compound, space group, system, experiment, functional, remark, result
ZrTiN2, P4/mmm, "(110) surface, 4.4 Å film", -, PBEsol, -, electronic DOS in a window of about ±0.2 eV centered on the Fermi energy 0.529 states/eV per atom
ordered Mg0.75Zn0.25O(11-20) slab, "R-3m, #166", 7.5 Å film, -, HSE06, -, VBM depth below vacuum 5.62 eV
ordered Ge0.8Si0.2(100) slab, "C2/m, #12", "17.2 Å film, hydrogen-capped", -, PBEsol, -, VBM depth below vacuum 4.42 eV
CaCu5-type SrCu5, P6/mmm, "Zr substituting for Sr, 16.7% Zr", -, r2SCAN+D3(BJ), -, electronic DOS in a window of about ±0.4 eV centered on the Fermi energy 0.445 states/eV per atom
TiS, P63/mmc, -, -, PBE, -, electronic DOS in a window of about ±0.2 eV centered on the Fermi energy 0.610 states/eV per atom
ordered ZnS0.5Se0.375Te0.125, "Pm, #6", -, -, Stillinger-Weber (force field), -, average volume per atom 22.2 A^3/atom
zinc-blende ZnSe, F-43m, "(110) surface, 10.1 Å film", "surface energy = 0.6 J/m² ((110) face, fracture energy, fracture experiments)", PBE, -, γ_surf 0.32 J/m^2
chalcopyrite AgGaS2, -, "point defect Ag_Ga^{×}, 32-atom cell, from the pure elements", -, PBE, doubtful, formation energy E_f 2.84 eV
TlSe-type InTe2Tl(101) slab, "I4/mcm, #140", 10.7 Å film, -, LDA, -, γ_surf 0.49 J/m^2
Co9Pd5, P3m1, -, -, PBE, doubtful: it includes the strain energy of another functional's geometry, formation energy 0.09 eV atom⁻¹
B2 CdGd(110) slab, -, 5.3 Å film, -, PBEsol, -, largest local spin magnetic moment μ_spin 7.133 μ_B
MgO3Zn2, "P2_1, #4", -, "MgO3Zn2 (alloy, P63mc): band gap = 3.99 eV (film, optical transmission)", HSE06@PBE, -, theoretical widest DOS gap near the Fermi level E_F 3.226 eV; theoretical electronic gap between occupied and empty levels 3.226 eV